KSrBe2(BO3)2F (P63/m): calculated and measured properties

### Volume
| source | value | notes |
|---|---|---|
| r2SCAN | 11.43 Å³/atom | calculated |
| expt. | 11.38 Å³/atom | 293 K, diffraction |